Calculated properties

crystal & space group & case & experimental value & theory & result \\
\hline
Zn5SSe4 & I-4m2 & - & - & PET-MAD-S 1.6 (machine-learned potential) & shear modulus (Hill average) 30.81 GPa; Young's modulus (Hill average) 79.55 GPa; elastic constant C11 111.6 GPa; elastic constant C12 28.27 GPa; elastic constant C13 50.31 GPa; elastic constant C33 89.20 GPa \\
Ni5Ge & C2/m & - & - & r2SCAN & lattice constant a 7.763 Å; lattice constant b 3.552 Å; lattice constant c 4.956 Å; density 9.325 g/cm³; mean distance to the nearest neighbour 2.452 Å; β of the conventional cell 107.4 ° \\
CsBi2F7 & Cmmm & - & - & optB88-vdW & computed smallest direct gap 3.758 eV \\
HfNb2Ru3 & P4/mmm & - & - & PET-OMat-S (machine-learned potential) & formation energy -0.36 eV per atom \\
2H-WS2 & P63/mmc & -4.5% uniaxial strain along [1-100], other dimensions held & - & rev-vdW-DF2 & energy relative to the unstrained cell 31.05 meV/atom; uniaxial stress, positive in tension -12.68 GPa \\
PbSn4SeTe4 & I4/mmm & - & - & PET-MAD-S 1.6 (machine-learned potential) & shear modulus (Hill average) 19.60 GPa; Young's modulus (Hill average) 50.42 GPa; elastic constant C11 66.41 GPa; elastic constant C12 43.41 GPa; elastic constant C13 7.92 GPa; elastic constant C33 102.4 GPa \\
Ca3La3Al2GaSi3 & C2 & - & - & PET-OMat-S (machine-learned potential) & transverse speed of sound in a polycrystal 2.808 km/s; elastic Debye temperature 311.1 K \\
Mg2Pb4TeSSe4 & C2/m & - & - & mBEEF & volume 26.8 Å³ per atom \\
Zr2TiHfN4 & I4/mmm & - & - & r2SCAN & volume 11.4 Å³ per atom \\
Sb2S3 & P2_1/c & - & Sb2S3 (orthorhombic stibnite, Pnma): band gap 1.7 eV (single crystal, optical absorption) & HSE06+D3(BJ) & computed band gap 2.29 eV \\
MgCdZn2O4 & P-42m & - & - & r2SCAN & formation energy -1.79 eV per atom \\
Ag2PS3 & Imm2 & - & - & PBEsol & bulk modulus 64 GPa \\
Al2Te2BrI & P1 & - & - & rVV10 & highest zone-centre vibration of the computed cell 408.6 cm⁻¹ \\
ZnY3N & Pmmm & - & - & HSE06 & volume 21.9 Å³ per atom \\
PdTeO3 & P2_1/m & - & - & evGW0@r2SCAN & computed smallest direct gap 2.334 eV \\
SiSbSe3 & R-3 & - & - & rVV10 & formation energy -0.32 eV per atom \\